| crystal | symmetry | case | method | remark | result | measured |
|---|---|---|---|---|---|---|
| Ca2Zn2AsS2Cl | Imm2 | - | r2SCAN | doubtful | average high-frequency dielectric constant 6.964; zero-frequency electronic refractive index (directional average) 2.639 | - |
| ScGaAlN3 | P3m1 | +1.5% biaxial strain in the (0001) plane | r2SCAN | - | computed minimum direct energy gap 2.588 eV | - |
| Li₂SiS₃ | Cmc2₁, no. 36 | - | r2SCAN+D3(BJ)-ATM | - | static εr 6.6 | - |
| Ru₂CuAl₃ | Cmmm, no. 65 | 5 GPa | LDA | - | electronic density of states near the Fermi level (within about 0.2 eV) 0.314 states/eV per atom | - |
| PbGe₂Te₃ | Cm, no. 8 | - | PBEsol | - | lowest zone-center optical phonon frequency (negative if imaginary) 37.61 1/cm | - |
| CoHgC₄N₄Se₃S | P1, no. 1 | - | MACE-MPA-0 (machine-learned potential) | - | lowest zone-center optical phonon frequency (negative if imaginary) 34.87 1/cm | - |
| Ti₄MoCo₃ | P4/mmm, no. 123 | - | PBEsol | - | lowest zone-center optical phonon frequency (negative if imaginary) 74.14 1/cm | - |
| RbKZnSn | P2₁/m, no. 11 | +1.2% (001) biaxial strain | PBEsol | - | computed minimum direct energy gap 0.568 eV | - |
| CaMgScWO₆ | Cm, no. 8 | - | PBEsol | - | electronic density of states near the Fermi level (within about 0.2 eV) 0.432 states/eV per atom | - |
| Fr₂CuBr₅ | P4/mmm, no. 123 | - | r2SCAN | - | formation energy from the elements -1.25 eV/atom | - |
| ordered Bi₂Se₀.₅Te₂.₅ | R3̄m, no. 166 | - | DD-r2SCANH | - | computed electronic band gap 0.70 eV | - |
| W4S5Se3 | P3m1 | at 1 GPa | rVV10 | - | lowest zone-center optical phonon frequency (negative if imaginary) 17.61 1/cm | - |
| montroydite (HgO) | Pnma | -2% biaxial strain in the (001) plane | r2SCAN+D3(BJ) | - | strain energy 3.498 meV per atom; average of the two in-plane principal stresses (tension taken as positive) -1.724 GPa | - |
| CsRbAlGaS4 | C2 | - | PBEsol | - | average high-frequency dielectric constant 3.750; zero-frequency electronic refractive index (directional average) 1.936 | - |
| Au₃Al | P6̄m2, no. 187 | - | HISS | - | volume 17.0 A^3/atom | - |
| TiV₂S₄Se₂ | P3̄m1, no. 164 | - | vdW-DF-cx | - | net spin moment 0.19 μB per atom | - |
| NiZrF₆ | Fm3̄m, no. 225 | -0.75% (001) biaxial strain | PBEsol | - | highest spin moment of any atom 1.708 μ_B; strain energy 1.381 meV per atom; average of the two in-plane principal stresses (tension taken as positive) -1.907 GPa | - |
| ordered Hg₀.₂₅Zn₀.₇₅Se₀.₂₅Te₀.₅S₀.₂₅ | Pm, no. 6 | - | PBEsol | - | Voigt–Reuss–Hill shear modulus 23.15 GPa; polycrystalline Young's modulus (Hill) 60.93 GPa; highest Γ-point phonon frequency of the simulation cell 289.1 1/cm; excess enthalpy over a mechanical mixture of Pmm2 HgZn₃SeTe₃ and Pmm2 HgZn₃SeS₃ 15.54 meV per atom; νH 0.316; longitudinal sound velocity vl (polycrystalline) 3.720 km/s | - |
| MgCd₂Se₂Te | Imm2, no. 44 | - | PBEsol | without LO-TO splitting | top zone-centre optical mode 276 1/cm | - |
| thallium bismuth disulfide | R3m, no. 160 | - | r2SCAN | - | volume 27.6 A^3/atom | TlBiS2 (R-3m): volume 26.59 Å³/atom (295 K, diffraction) |
| Mg₅ZnTe₃Se₃ | R3, no. 146 | - | r2SCAN | - | volume 29.1 A^3/atom | - |
| TaVW₂ | P2/m, no. 10 | - | SG4 | - | computed electronic band gap 0.00 eV | - |
| Y6AlGaSe4 | C2/m | +1.5% biaxial strain in the (001) plane | r2SCAN | - | lattice constant a 7.190 Å; unit-cell parameter b 12.95 Å; c-axis length 7.018 Å; crystallographic density Dx 5.177 g/cc; mean distance to the closest neighbouring atom 2.917 Å; shortest Al–X distance (X in the first shell) 2.945 Å | - |
| Ga₅C₃N | P6₃mc, no. 186 | - | r2SCAN | - | electron effective mass m* 0.16 mₑ | - |